DFT results

formula & space group & case & theory & remark & calculated band gap [eV] & experimental value \\
\hline
rhombohedral Zn₃CdC₄N₈ & R3̄m, rhombohedral & - & HSE06 hybrid DFT & - & 3.3 & - \\
orthorhombic IrCuAl₂ & Cmme, orthorhombic & - & r2SCAN+SOC & - & 0.0 & - \\
tetragonal CdMg₄O₅ & I4̄m2, tetragonal & +6.75% shear strain between [001] and [100] & TASK & - & 3.3 & - \\
tetragonal CuAl₃As₂Te₂ & P4̄m2, tetragonal & - & HSE06 hybrid DFT & - & 1.6 & - \\
trigonal HgTe & P3₂21, trigonal & - & WC & - & 0.3 & HgTe (F-43m): band gap = 0 eV (a semimetal, at an unstated temperature) \\
In3GaP4 & P-4m2 & - & HSEsol & - & 1.6 & In0.75Ga0.25P (P63mc): band gap = 1.6 eV (nanostructure, 10 K, photoluminescence assigned to band-to-band emission) \\
orthorhombic Al₂B₃As₃Sb₂ & Imm2, orthorhombic & at 4 GPa & HISS & doubtful & 0.3 & - \\
Pd2AgSn2 & P-3m1 & - & HISS+SOC & - & 0.0 & - \\
hexagonal ScAu₄Sn & P6/mmm, hexagonal & on the lattice of YAu4Sn & HSE06 hybrid DFT & - & 0.0 & - \\
rhombohedral InAl₆P₇ & R3m, rhombohedral & - & HSE03 & - & 1.5 & - \\
triclinic SnPbGe₂Si₈ & P1, triclinic & - & TASK & - & 0.6 & - \\
trigonal HfCrC & P3m1, trigonal & - & HSE06 hybrid DFT & - & 0.0 & - \\
wurtzite CdS & - & -2% uniaxial strain along [0001] & DFT (PBEsol) & - & 1.1 & unstrained CdS (hexagonal, P63mc): band gap = 2.42 eV \\
orthorhombic Cd₃ZnTe₄ & Pmm2, orthorhombic & - & HSE06 hybrid DFT & - & 1.6 & - \\
tetragonal AuIn₂ & P4/nmm, tetragonal & - & DFT-LDA & - & 0.0 & AuIn2 (Fm-3m): band gap = 0 eV (a metal, no gap) \\
Cu3Au-type PtNi₃ & - & +2% biaxial strain in the (110) plane, other dimensions held & HSE06 hybrid DFT & - & 0.0 & - \\
monoclinic GeSi₂C₃ & Cm, monoclinic & +2% biaxial strain in the (001) plane & HSE06 hybrid DFT & - & 1.3 & - \\
HfMoSe2Te2 & P-3m1 & - & HSE06 hybrid DFT & - & 0.0 & - \\
monoclinic LaYTl₂S₄ & P2/m, monoclinic & +1.6% biaxial strain in the (001) plane & HSE06 hybrid DFT & - & 2.3 & - \\
orthorhombic CdZn₇Se₂Te₆ & Pmm2, orthorhombic & - & DFT-LDA & - & 0.7 & - \\
cubic Ca₃GeO₅ & P4̄3m, cubic & - & LDA (VWN) & - & 2.6 & - \\
Zr3Mo & P4/nmm & - & HSE12+SOC & - & 0.0 & - \\
rhombohedral K₂PbHgCl₆ & R3, rhombohedral & - & HSE06 hybrid DFT & - & 2.8 & - \\
trigonal Hf₂TiSiC₄ & P3m1, trigonal & at 2 GPa & DFT (PBEsol) & - & 0.7 & - \\
SrHfCu4Al2 & P-6m2 & - & r2SCAN meta-GGA & - & 0.0 & - \\
BaSr3SSe3 & Pmmm & - & HSE06 hybrid DFT & - & 3.0 & - \\
cubic CaLaIr₂ & Fm3̄m, cubic & - & optB88-vdW & - & 0.0 & - \\
hexagonal Cd₂MnS₃ & P6₃mc, hexagonal & +1% biaxial strain in the (11-20) plane & PBE0 & not the ground state & 2.6 & - \\
trigonal KLiMgTe₂ & P3m1, trigonal & - & SCAN0 & - & 3.6 & - \\
monoclinic InAl₃Sb₂As₂ & Cm, monoclinic & +0.8% biaxial strain in the (010) plane & HSE06 hybrid DFT & - & 0.5 & - \\
B2NAs & P-4m2 & at 5 GPa & QSGW & - & 1.0 & - \\
tetragonal CuIn₂ & P4/nmm, tetragonal & - & DFT (PBEsol) & - & 0.0 & - \\